Calculations on a neutral Au-on-Ag antisite defect (Au_Ag) (site 3 of 3) in triclinic intermetallic AuAg₅Zn₆ (No. 2) (supercell of 24 atoms) with OFR2 (remark: doubtful: the k-mesh, or the interpolation on it, may be too coarse) yield a density of states within about 0.4 eV of the Fermi energy of 0.235 states/eV per atom.
With PBEsol, we obtain for monoclinic titanium niobium carbide Ti₂NbC (No. 12) (remark: without LO-TO splitting) a highest Γ-point phonon frequency of 659 cm^-1.
Calculations on tetragonal intermetallic Ni₃InAl₂ (No. 123) with r2SCAN yield a mean atomic volume of 13 Å³ per atom.
With r2SCAN, we obtain for Ta substituting for Cu (Ta_Cu) (site 2 of 2) in tetragonal Cu₃SbSe₄ (No. 121) (1 out of 12) a density of states within about 0.4 eV of the Fermi energy of 0.384 states/eV per atom.
Calculations on monoclinic manganese zirconium sulfide MnZrS₃ (No. 11) with PBEsol+DMFT yield a long-time d-shell moment in the paramagnet (maximum over sites) of 4.361 μ_B and a max. instantaneous d moment of 4.419 μ_B.
With PBEsol, we obtain for hexagonal scandium copper silicide Sc₃Cu₄Si₂ (No. 189) (remark: without LO-TO splitting) a highest Γ-point phonon frequency of 371 cm^-1.
Calculations on Br substituting for Se (Br_Se) in tetragonal palladium indium selenide Pd₅InSe (No. 123) (1 out of 4) with r²SCAN+SOC yield a density of states within about 0.4 eV of the Fermi energy of 0.427 states/eV per atom.
Calculations on tetragonal intermetallic ZrPd₆Bi (No. 123) with r²SCAN+SOC yield a density of states within about 0.4 eV of the Fermi energy of 0.404 states/eV per atom.
Calculations on monoclinic Ge₄SiSn (010) (No. 8) (4.1 Å layer with hydrogen surface passivation) with r2SCAN yield a surface energy γ relative to the bulk crystal and gas-phase H₂ of 0.292 J m⁻².
Calculations on tetragonal intermetallic CrPt₂Al (No. 123) with PBEsol yield an a-axis length of 3.961 angstrom and a unit cell dimension c of 3.627 angstrom.
Calculations on orthorhombic strontium aluminum selenide SrAl₂Se₄ (No. 66) with r2SCAN yield an a-axis length of 6.222 angstrom, a lattice parameter b of 11.03 angstrom and a unit cell dimension c of 11.06 angstrom. In experiments on it, a = 6.27 Å (crystal structure determination, on the paper's own axes).
Calculations on tetragonal intermetallic Pu₂Pt₂In (No. 127) with PBEsol (remark: not the ground state) yield a density of states within about 0.4 eV of the Fermi energy of 2.713 states/eV per atom, a spin polarization around the Fermi energy of 79.07 % and a largest atomic spin magnetic moment of 4.709 μ_B.
Calculations on the (010) surface of Sr6N2OF3 (C2/m) (5.6 Å film) with AM05 yield a work function φ of 1.0 eV.
With r2SCAN, we obtain for a neutral Ni vacancy (11-fold site) in FeNi5P (P4/mmm) (28-atom cell) a density of states within about 0.4 eV of the Fermi energy of 0.504 states/eV per atom, a spin polarization around the Fermi energy of -27.73 %, a net μ_spin per cell of 20.29 μ_B and a largest atomic spin magnetic moment of 3.411 μ_B.
Calculations on rhombohedral barium palladium germanide Ba₂PdGe (No. 160) with PET-MAD-S 1.6 (machine-learned potential) yield a mean atomic volume of 39 Å³ per atom.
Calculations on monoclinic AlGaIn₃P₆Sc (No. 5) with rSCAN (remark: doubtful: it includes the strain energy of another functional's geometry) yield an E_form of -0.6 eV atom⁻¹.
Calculations on trigonal intermetallic PdNi (112̄0) (No. 156) (thickness t = 4.0 Å) with SevenNet-l3i5 (machine-learned potential) yield a surface energy of 1.7 J m⁻².
With HSE06, we obtain for monoclinic AlGa₅N₃Sb₃ (010) (No. 8) (thickness t = 11.1 Å) a calculated direct gap E_g,dir of 1.837 eV.
Calculations on orthorhombic ytterbium platinum germanide YbPtGe (010) (No. 62) (thickness t = 4.4 Å) with r²SCAN+D3(BJ)-ATM yield a work function φ of 3.4 eV.
With LDA, we obtain for monoclinic strontium silver vanadium telluride SrAgVTe₃ (No. 11) (remark: doubtful: it includes the strain energy of another functional's geometry) an E_form of -0.6 eV atom⁻¹.
With HSE06, we obtain for a 2D sheet of hafnium titanium telluride Hf₂TiTe₆ (remark: doubtful) a work function φ of 4.8 eV.
Calculations on rhombohedral intermetallic Ru₂Co₂NiAl₅ (No. 166) with r2SCAN yield an elastic stiffness constant C33 of 395.7 GPa, an elastic stiffness constant C44 of 125.8 GPa, a Poisson's ratio ν_H in the Hill approximation of 0.235, a polycrystalline longitudinal elastic wave velocity v_l of 7.349 km/s, a shear sound speed (polycrystalline) of 4.327 km/s and a Θ_D (elastic) of 620.9 K.
With PET-MAD-S 1.6 (machine-learned potential), we obtain for monoclinic Al₂BGaInSb₅ (No. 8) a compression modulus of 55 GPa.
Calculations on a neutral Pt vacancy (V_Pt) in tetragonal intermetallic RuPt (No. 129) (36-atom cell, Ru-rich growth conditions) with PBEsol (remark: doubtful) yield a formation energy E_f of 1.7 eV.